Computed values

## MoSn2Ti2Se10, two-dimensional (2D) nanosheet
DFT (PBE) results
unit-cell parameter a: 6.365 Å
b lattice parameter: 18.53 Å
⟨dNN⟩: 2.581 Å
thickness t measured between outermost atomic centres: 3.220 Å

## SnMgN2 (P3m1)
vdW-DF-C09 results
remark: without LO-TO splitting
top zone-centre optical mode: 639 cm⁻¹

## Ge2N2O (Cmc21)
DFT (PBEsol) results
atomic volume: 14.0 Å^3/atom
expt.: volume = 13.68 Å³/atom (diffraction)

## CrTiB (P-62m)
PET-OMat-S (machine-learned potential) results
formation enthalpy: -0.45 eV atom⁻¹

## Ba2Zr6BCl17 (I4/m), +2.4% biaxial strain in the (110) plane, other dimensions held
DFT (PBEsol) results
remark: doubtful
hole conductivity effective mass (directional harmonic mean): 2.395 m₀

## monoclinic Ag2CO3, (100) in-plane biaxial strain of +3%
PET-OMAD-S+D3(BJ) (machine-learned potential) results
remark: without LO-TO splitting
top zone-centre optical mode: 1475 cm⁻¹

## SnSi3C4 (P-43m), (111) in-plane biaxial strain of -0.5%
GW (G0W0@PBE) results
calculated band-gap energy: 2.44 eV

## SiP2O7 (P63/m), +1.5% biaxial strain in the (0001) plane
DFT (PBEsol) results
unit-cell parameter a: 4.810 Å
lattice constant c: 12.00 Å
D_calc: 2.789 g cm⁻³
⟨dNN⟩: 1.551 Å
shortest O nearest-neighbour distance: 1.521 Å
maximum first-shell O–neighbour separation r_max: 1.569 Å
expt.: unstrained SiP2O7 (AIII, monoclinic, P21/c): density = 3.046 g/cm³ (single crystal, X-ray density, X-ray diffraction)